Within sX-LDA, a sheet of CoFCl [P21/m] (1 layer) is found to have an IP of 8.60 eV. Cu2SnS3 [Cmc21] was studied in DFT-HSE06, where its theoretical smallest valence-to-conduction band gap at the same k-point equals 0.768 eV. tetragonal intermetallic TaRh₄Al₅ [#123] was studied in MS-B86bl, where its density of electronic states g(E) within roughly 0.4 eV on either side of the Fermi level equals 0.311 states/eV per atom. A neutral missing Al atom (VAl) (next to 8 Al and 4 Ta) in tetragonal intermetallic Ta₂CuAl₅ [#123] (32-atom cell, μi = μi(pure element)) was studied in r2SCAN+SOC, where its ΔEf equals 3.09 eV. Experiment gives GaN (P63mc) a volume of 11.52 Å³/atom (diffraction). Within MACE-MPA-0 (machine-learned potential), zinc-blende GaN [F-43m] is found to have a cell volume per atom of 11.7 Å³ per atom. Within SevenNet-l3i5 (machine-learned potential), the monoclinic cesium iridium fluoride Cs₃IrF₆(010) surface [#12] (9.6 Å thick) is found to have a surface energy γ of 0.27 J m-2. Within revM11, tetragonal Br1 I1 O2 Y2 [#99] is found to have a theoretical widest gap in the density of states around EF of 9.071 eV and a theoretical HOMO-LUMO gap of 9.071 eV. Within DFT-r2SCAN, a Ge atom occupying a Bi lattice site (GeBi) (site 1 of 2) in hexagonal intermetallic Ni₂InBi [#187] (1 in every 9 substituted) is found to have a substitution energy of -0.43 eV. Within DFT-HSE06, rhombohedral Ge3 Te4 [#166] is found to have a density of electronic states g(E) within roughly 0.4 eV on either side of the Fermi level of 0.438 states/eV per atom. Within DFT-PBEsol, Ru substituting for Pt in Pt2B [P63/mmc] (1 in 16) is found to have a substitution energy of 0.35 eV. A neutral Ar interstitial in ScRu2P2 [I4/mmm] (25-atom cell) was studied in r2SCAN+SOC, where its density of electronic states g(E) within roughly 0.4 eV on either side of the Fermi level equals 0.346 states/eV per atom. In5GaP2As4 [P3m1] was studied in DFT-HSE06, where its theoretical widest gap in the density of states around EF equals 0.461 eV and its theoretical HOMO-LUMO gap equals 0.461 eV. the rhombohedral nickel gold antimonide Ni₃AuSb₈(0001) surface [#148] (3.6 Å thick) was studied in DFT-r2SCAN, where its average nearest-neighbor distance ⟨dNN⟩ equals 2.706 angstrom, its distance between the top and bottom atomic planes of the slab equals 2.036 angstrom and its separation of the closest pair of atoms equals 2.657 angstrom. A (11-20)-oriented film of magnesium yttrium arsenide Mg₂YAs₂ (~11 Å thick, indexed on the ordered crystal's axes, outermost Mg replaced by Al) was studied in DFT-HSE06, where its electron work function equals 3.98 eV. A Pt atom occupying a Be lattice site (PtBe) in wurtzite-derived BeSiN₂ (1 in every 8 substituted) was studied in DFT-PBEsol, where its total spin magnetic moment of the cell equals 2 μB and its largest atomic spin magnetic moment equals 0.791 μB. the hexagonal silver aluminum oxide AgAlO₂(10-10) surface [#194] (5.0 Å thick) was studied in DFT-HSE06, where its average nearest-neighbor distance ⟨dNN⟩ equals 1.895 angstrom, its distance between the top and bottom atomic planes of the slab equals 4.432 angstrom and its separation of the closest pair of atoms equals 1.811 angstrom. A Sn atom occupying an Al lattice site (SnAl) in orthorhombic intermetallic HfRhAl [#62] (1 in every 8 substituted) was studied in DFT-PBEsol, where its density of electronic states g(E) within roughly 0.4 eV on either side of the Fermi level equals 0.526 states/eV per atom. La3NiCu3 [C2/m] was studied in DFT-r2SCAN, where its ΔEf equals -0.20 eV/atom. orthorhombic As2 La4 O4 P2 Pd3 Pt1 [#42] was studied in DFT-PBEsol, where its density of electronic states g(E) within roughly 0.4 eV on either side of the Fermi level equals 0.402 states/eV per atom and its energy of mixing ΔE_mix (reference states: La₂Pd₂PAsO₂ and La₂Pt₂PAsO₂, both in space group P4mm) equals -5.443 meV per atom. The (100) surface of Pd5Cu2Sb [I4/mmm] (10.1 Å film) was studied in DFT-r2SCAN, where its density of electronic states g(E) within roughly 0.2 eV on either side of the Fermi level equals 0.414 states/eV per atom. Within BLYP, the (010) surface of Sc2MnFeCGe2 [Cm] (9.2 Å film) is found to have an electron work function of 3.53 eV. monoclinic potassium arsenide KAs₂ [#12] was studied in DFT-PBEsol, where its hole eff. mass (directional harmonic avg.) equals 0.454 m₀, its Hill shear modulus equals 11.42 GPa, its Young's modulus (Voigt–Reuss–Hill average) equals 29.49 GPa, its Poisson's ratio from the Hill-averaged bulk and shear moduli equals 0.291 and its vL (polycrystal) equals 3.251 km/s. BaPbTiSnO6 [Pmmm] was studied in GAM, where its cell volume per atom equals 13.8 Å³ per atom. Within BEEF-vdW, the orthorhombic intermetallic Sc₂Pd₂Ga(100) surface [#71] (8.5 Å thick) is found to have a theoretical band gap of 0.00 eV.